First-principles data

niggliite (PtSn) by DFT (PBEsol) => enthalpy of formation -0.60 eV/atom; vs experiment: formation enthalpy = -117 kJ/mol (NiAs type, 298 K)
α-N₄Si₃ by revPBE (remark: doubtful: it includes the strain energy of another functional's geometry) => enthalpy of formation -1.05 eV/atom; vs experiment: formation enthalpy = -828.7 kJ/mol (powder, 298.15 K, fluorine combustion calorimetry)
GeO₈SiSn₂ (space group Cmmm) by DFT (PBE) => enthalpy of formation -1.76 eV/atom
PbSi₂ (space group P6̄m2) by rSCAN (remark: doubtful: it includes the strain energy of another functional's geometry) => enthalpy of formation 0.36 eV/atom
MoSe₃Y (space group P3m1) by DFT-LDA (remark: doubtful: it includes the strain energy of another functional's geometry) => enthalpy of formation -0.73 eV/atom
GaIn₃SSe₃ (space group Pm) by DFT-LDA (remark: doubtful: it includes the strain energy of another functional's geometry) => enthalpy of formation -0.54 eV/atom
CdO₃Ti (space group R3c) by DFT (PBEsol) => enthalpy of formation -2.33 eV/atom; vs experiment: CdO3Ti (phase not stated): formation enthalpy = -1231 kJ/mol (298 K)
CNNbTa (space group Cm) by PET-MAD-S 1.6 (machine-learned potential) => enthalpy of formation -0.92 eV/atom